Simulation summary

- K2PbHfTe4 (P2/m), at a pressure of 1.5 GPa: DD-PBE0 theoretical band gap 0.77 eV
- Pt4Pd3In (I4/mmm): PBEsol formation energy -0.22 eV per atom
- ErPtBi (F-43m): CHGNet 0.3.0 (machine-learned potential) volume 25.2 Å³ per atom
- Zr2Sb2S (I4/mmm): WC density of states within about 0.2 eV of the Fermi level 0.293 states/eV per atom
- BaGa2SiIn (Fmm2): HSE06 (remark: doubtful: it includes the strain energy of another functional's geometry) energy of mixing from BaGa3In and BaSi3In in the I4mm structure -18.16 meV/atom
- LaScCo4Ni2C2 (I4/mmm): LDA density of states within about 0.4 eV of the Fermi level 0.682 states/eV per atom
- Pb3BeN2O (P4/mmm): mTASK density of states within about 0.2 eV of the Fermi level 0.165 states/eV per atom
- Li2AgBiI6 (R3): r2SCAN+D3(BJ) (remark: doubtful: it includes the strain energy of another functional's geometry) formation energy -1.02 eV per atom
- CoRu7 (Fm-3m): HSE06 bulk modulus 346 GPa
- RuNi3Al4 (P4/mmm): r2SCAN density of states within about 0.2 eV of the Fermi level 0.433 states/eV per atom
- NiGe (P213): PBEsol longitudinal speed of sound in a polycrystal 4.912 km/s, transverse speed of sound in a polycrystal 2.127 km/s, elastic Debye temperature 307.0 K
- SrMgAu2Si2 (P-3m1): LDA volume 19.4 Å³ per atom
- Al3NP2 (P3m1): PET-OMat-S+D3(BJ) (machine-learned potential) formation energy -0.61 eV per atom
- CaMgS2O8 (P-3m1): PBEsol+D3(BJ) (remark: doubtful: it includes the strain energy of another functional's geometry) formation energy -2.19 eV per atom
- BaNiZnF6 (P312): TPSS largest spin moment on one atom 1.710 μB
- ordered Zr0.5Ti0.5PdCuIn (P-4m2): WC density of states within about 0.2 eV of the Fermi level 0.478 states/eV per atom
- NbRuAs (F-43m): LDA theoretical smallest direct gap 1.470 eV
- chalcopyrite MgSiAs2, (001) biaxial strain, ε = +1.5%: r2SCAN volume 23.6 Å³ per atom
- CdAg2TiS4 (I-4): PBEsol volume 22.4 Å³ per atom
- NaBaAgPbSe4 (I-4): HSE06 formation energy -0.94 eV per atom
- CaLa2PtAl3Ge2 (Amm2): PET-OMat-S (machine-learned potential) (remark: without LO-TO splitting) highest zone-center phonon 298 cm⁻¹
- Ti2Pt (C2/m): r2SCAN+SOC volume 15.8 Å³ per atom
- MgO, +0.75% [111] uniaxial strain: rSCAN volume 9.3 Å³ per atom; vs expt.: unstrained MgO (Fm-3m): volume 9.34 Å³/atom (300 K, diffraction)
- Mg3Pt2Au (P4/mmm): AM05 formation energy -0.71 eV per atom